DFT results

r²SCAN predicts that BaLaGe2 (Cmcm) has a near-Fermi-level density of states (DOS, window half-width ≈ 0.2 eV) of 0.685 states/eV per atom.
optB86b-vdW gives CoSeS (Pmn21) (no spin) a near-Fermi-level density of states (DOS, window half-width ≈ 0.4 eV) of 0.747 states/eV per atom.
SevenNet-l3i5 (machine-learned potential) gives La5As4Bi (R-3m) a softest optical mode frequency at q = 0 (negative if unstable) of 42.95 cm⁻¹.
HSE06+D3 predicts that silicon tetrachloride (I-43m) (at 0.5 GPa) has an atomic volume of 32.7 Å³/atom.
r2SCAN+D3(BJ) gives C8H6BrN (P-1) (remark: doubtful) a mh* (harmonic average over directions) of 3.353 m₀.
r²SCAN gives Ir3Pd5 (Cmmm) a near-Fermi-level density of states (DOS, window half-width ≈ 0.2 eV) of 1.229 states/eV per atom and an energy difference ΔE with respect to the P4/mmm phase of -3.28 meV/atom.
r²SCAN predicts that Ti3Ga (Cmcm) has an atomic volume of 16.2 Å³/atom. In the lab, Ti3Ga (P63/mmc) shows a volume of 16.54 Å³/atom (diffraction).
TASK gives TiNi2Si6 (P-3m1) a near-Fermi-level density of states (DOS, window half-width ≈ 0.2 eV) of 0.306 states/eV per atom.